Task: estimate the DFT-r2SCAN result for rhombohedral Pt8 Rb1 Sr3 in R3m.
Answer: bulk modulus B 124 GPa

Task: estimate the DFT-r2SCAN result for a (310)-oriented tetragonal B1 Nb2 surface in I4/mcm.
Answer: work function Φ 3.89 eV

Task: estimate the DFT-r2SCAN result for tetragonal germanium disulfide in I$\bar{4}$2d.
Answer: E$_{form}$ -0.40 eV/atom
In experiments on GeS2 (P21/c), the formation enthalpy is -125 kJ/mol (at 298 K, by fluorine bomb calorimetry).

Q: What does DFT-HSE06 give for orthorhombic Al2 In1 N3 in Cmc2$_{1}$?
A: The calculated bandgap is 3.54 eV.

Task: estimate the PBE0 result for Ba17Ca9CrO27 in Cm.
Answer: mass per unit volume 5.36 g/cm3 and formation energy with respect to competing phases 109 meV per atom

Q: What does DFT-r2SCAN give for orthorhombic Mg1 Pt1 Si1 in Pnma?
A: The mass per unit volume is 8.58 g/cm3, the formation energy with respect to competing phases is 2 meV per atom, the cohesive energy is 4.79 eV/atom and the electronic DOS g(E$_{F}$) is 0.27 per eV per atom.

Q: What does DFT-r2SCAN give for a (201)-oriented monoclinic Ba2 Mn1 O6 Ru1 surface in C2/m?
A: The VBM depth below vacuum is 2.92 eV.

Q: What does DFT-HSE06 give for orthorhombic Cd1 Cu2 S2 Se2 Sn1 in Fmm2?
A: The calculated bandgap is 0.86 eV.

Q: What does RPBE give for the (010) surface of Sn3S in Pmm2 (remark: relaxed again to a volume 9% larger than its try's)?
A: The H adsorption energy (RPBE) is 0.34 eV, the RPBE E$_{ad}$(OH) is 0.12 eV and the RPBE adsorption energy of H relative to that of OH is 0.22 eV.

Q: What does DFT-r2SCAN give for orthorhombic lutetium molybdate in Pbcn?
A: The E$_{form}$ is -2.70 eV/atom.

Q: What does DFT-r2SCAN give for a (10$\bar{1}$1)-oriented hexagonal Hf1 Zr1 surface in P$\bar{6}$m2?
A: The surface energy is 1.85 J m-2.

Task: estimate the DFT-r2SCAN result for orthorhombic Ba2 La1 O3 in Immm.
Answer: magnetic moment per atom 0.00 μB/atom